We ran SevenNet-l3i5 (machine-learned potential) on rhombohedral Bi1 Rb1 Se2 [R-3m] and found that its bulk modulus B_0 is 26 GPa.
When monoclinic Cu3 Sn4 [C2/m] is calculated with PBEsol (remark: without LO-TO splitting), the top zone-centre optical mode is 209 cm-1.
When orthorhombic Ba2PbO4 (barium orthoplumbate) [Pbam] is calculated with HSE06, the formation enthalpy is -1.93 eV atom⁻¹.
Experimentally, Ba2ScTaO6 (Fm-3m) has a = 8.231 Å (X-ray powder diffraction). When cubic double perovskite Ba2ScTaO6 is calculated with PBEsol, the unit cell dimension a is 8.199 Å, the ρ is 7.189 g/cc and the average nearest-neighbor distance is 2.187 Å.
We ran HSEsol on tetragonal Ag1 Li1 O4 Sr2 [P4/mmm] (ε_[001] = -1.5%, uniaxial) and found that its softest optical mode frequency at q = 0 (negative if unstable) is 109.9 cm-1.
When rhombohedral Cs1 F6 Rh1 [R-3] is calculated with PBEsol, the DOS within ~0.2 eV of E_F is 0.942 states/eV per atom, the DOS spin polarization near E_F is -100 %, the Voigt–Reuss–Hill shear modulus is 5.26 GPa, the Young's modulus (Voigt–Reuss–Hill average) is 13.37 GPa, the c11 is 18.30 GPa and the c12 is 4.39 GPa.
When monoclinic ordered Ge0.75Si0.25 [C2/m] is calculated with r2SCAN+D3(BJ), the calculated energy gap is 0.66 eV.
We ran revPBE0 on orthorhombic Cd2 S1 Se1 Te2 Zn2 [Fmm2] and found that its atomic volume is 28.5 Å^3/atom.
We ran LDA on tetragonal Mo1 Nb1 Ta1 W1 [I4/mmm] and found that its DOS within ~0.2 eV of E_F is 0.632 states/eV per atom.
When monoclinic Be2 Bi1 P3 Si2 [C2] is calculated with PET-OMat-S (machine-learned potential), the atomic volume is 19.1 Å^3/atom.
We ran PBEsol on tetragonal Cu2 Pt1 Ti1 [P4/mmm] and found that its c13 is 159.3 GPa, its c33 is 203.3 GPa, its c44 is 44.47 GPa and its ν_VRH is 0.407.
When trigonal Hf2 Se4 Ta1 Te2 [P3m1] (ε_[1-100] = -0.5%, uniaxial) is calculated with r2SCAN+D3(BJ), the softest optical mode frequency at q = 0 (negative if unstable) is 17.71 cm-1.
We ran PBEsol on rhombohedral Ag1 Au1 La1 Mg1 [R3m] and found that its ρ(300 K) is 20.7 μΩ-cm.
When tetragonal Cs1 H2 K4 Rb1 Te2 [I4/mmm] is calculated with HSE06, the calculated energy gap is 3.22 eV.
We ran MACE-MPA-0 (machine-learned potential) on HfTiPd [P4/nmm] and found that its bulk modulus B_0 is 133 GPa.
When unstrained Zn2V2O7 (C2/m) is measured, the volume is 12.71 Å³/atom (diffraction). When alpha-zinc pyrovanadate (ε_[001] = -0.5%, uniaxial) is calculated with HSE06, the atomic volume is 13.4 Å^3/atom.